First-principles data

- HfC [P63mc], (11-20) surface, 3.8 Å film: DFT-PBEsol electron work function 3.7 eV [expt.: HfC (Fm-3m): work function = 3.4 eV]
- ordered W$_{0.5}$Mo$_{0.5}$N [Pmm2, no. 25], (110)-oriented surface, 9.1 Å film: RPBE electron work function 3.7 eV
- HfNiSi$_{2}$ [Pmn2$_{1}$, no. 31], (100)-oriented surface, 5.8 Å film: DFT-PBE electron work function 4.3 eV
- C14 ZrAl2 [P63/mmc], (10-10) surface, 4.6 Å film: DFT-PBE electron work function 3.8 eV
- tantalum (Ta) [Im$\bar{3}$m, no. 229], (111)-oriented surface, 10.4 Å film: DFT-PBEsol electron work function 3.9 eV [expt.: work function = 4 eV (bcc, single crystal, (111) face, thermionic emission)]
- Cu$_{6}$P$_{5}$Sr$_{2}$ [I4/mmm, no. 139], (101)-oriented surface, 12.2 Å film: DFT-PBE electron work function 4.0 eV
- BrCoS [Pmmn, no. 59], 2D sheet, 4 layers: vdW-DF-cx electron work function 5.8 eV
- rhombohedral nickel carbide, (10$\bar{1}$0)-oriented surface, 6.5 Å film: DFT (r2SCAN) electron work function 4.8 eV
- Th2Cu [I4/mcm], (101) surface, 8.9 Å film: DFT-PBEsol electron work function 3.3 eV
- NbMoB4 [P6/mmm], (11-20) surface, 6.2 Å film: DFT-PBEsol electron work function 5.0 eV
- CaC2 [Cmcm], (001) surface, 7.1 Å film: DFT-PBE electron work function 2.2 eV
- IrAl3 [C2/m], (010) surface, 4.4 Å film: DFT (LDA) electron work function 4.4 eV
- ordered Ga$_{0.5}$Al$_{0.5}$ [Aem2, no. 39], (100)-oriented surface, 18.3 Å film: DFT-PBEsol electron work function 4.2 eV
- rock-salt hafnium nitride, (001)-oriented surface, 13.5 Å film: DFT (r2SCAN) electron work function 2.1 eV [expt.: HfN (Fm-3m): work function = 3.7 eV]
- strontium subnitride (Sr$_{2}$N) [R$\bar{3}$m, no. 166], (11$\bar{2}$0)-oriented surface, 3.8 Å film: r2SCAN+D3(BJ) electron work function 1.8 eV
- AlSi$_{3}$Ti$_{2}$ [Amm2, no. 38], (010)-oriented surface, 5.4 Å film: DFT-PBE electron work function 4.4 eV
- beta-Nb2N [P-31m], (11-20) surface, 10.5 Å film: DFT (LDA) electron work function 3.8 eV
- MoReS$_{4}$, 2D sheet: DFT (LDA) electron work function 4.7 eV
- Ge$_{2}$Ru$_{2}$Th [I4/mmm, no. 139], (100)-oriented surface, 8.5 Å film: r2SCAN+D3(BJ)+SOC electron work function 4.3 eV
- AgAl [R$\bar{3}$m, no. 166], (11$\bar{2}$0)-oriented surface, 10.4 Å film: DFT (LDA) electron work function 4.5 eV
- ordered Zr$_{0.5}$Ti$_{0.5}$Si$_{2}$ [Pmmn, no. 59], (010)-oriented surface, 3.6 Å film: DFT (LDA) electron work function 4.4 eV
- LaLuTe$_{6}$, 2D sheet: DFT-PBE electron work function 4.8 eV
- IrNiSi$_{2}$ [Pmn2$_{1}$, no. 31], (100)-oriented surface, 5.2 Å film: DFT-PBE electron work function 4.8 eV
- molybdenum diphosphide (MoP$_{2}$) [Cmc2$_{1}$, no. 36], (010)-oriented surface, 5.6 Å film: WC electron work function 4.9 eV
- PdNiGeSi [Pmn21], (100) surface, 3.5 Å film: DFT-PBE electron work function 4.6 eV
- rhodium metal (Rh), (110)-oriented slab, about 8 Å thick, with Ni for the outermost Rh: rev-vdW-DF2 electron work function 4.9 eV
- 1T-CrTe2 [P-3m1], sheet, 4 layers: r2SCAN+rVV10 electron work function 5.5 eV
- CoNiPd [P3m1, no. 156], (11$\bar{2}$0)-oriented surface, 3.9 Å film: DFT-PBEsol electron work function 4.7 eV
- AgAuSn$_{2}$ [P$\bar{3}$m1, no. 164], (10$\bar{1}$0)-oriented surface, 11.2 Å film: DFT-PBE electron work function 4.3 eV
- Fe [Fm-3m], (111) surface, 9.8 Å film: DFT-PBE (remark: doubtful) electron work function 4.6 eV [expt.: Fe (Im-3m): work function = 4.81 eV ((111) face)]
- bulk Janus 3R-MoSSe, 2D sheet, 4 layers: DFT (r2SCAN) (remark: doubtful) electron work function 5.9 eV
- calcium hexaboride (CaB$_{6}$) [Pm$\bar{3}$m, no. 221], (110)-oriented surface, 11.7 Å film: DFT-PBEsol electron work function 5.1 eV [expt.: CaB6 (Pm-3m): work function = 2.9 eV (effective Richardson value, thermionic emission)]